First-principles data

DFT-LDA gives tetragonal ordered Cd0.5Zn0.5Se (#115) an energy of formation of -0.58 eV/atom.
DFT (PBEsol) predicts that cubic BiIn2 (#225) (on the lattice of AuIn2) has a mean Fermi velocity of 7.944 10⁵ m/s.
hybrid DFT (HSE06) gives tetragonal GaBAs2 (#115) (-2.4% biaxial strain in the (001) plane) a theoretical band gap of 0.85 eV.
HSE06@PBE gives In2BP3 (I-4m2) a theoretical band gap of 1.01 eV.
rev-vdW-DF2 predicts that orthorhombic BN (#42) (+3% biaxial strain in the (010) plane) has a theoretical band gap of 3.22 eV. Experimentally, unstrained BN (hexagonal, P63/mmc) has a band gap of 5.97 eV (bulk).
DFT (PBE) predicts that cubic ScN (at 2 GPa) has a volume of 11.4 Å³/atom. Experiment gives ScN (Fm-3m) at ambient pressure a volume of 11.46 Å³/atom (diffraction).
DFT (PBE) gives zincblende BeS (+3% uniaxial strain along [111], other dimensions held) (remark: without LO-TO splitting) a top optical phonon of 545 cm-1.
DFT (PBEsol) gives cubic W3Ag (#221) a volume of 15.6 Å³/atom.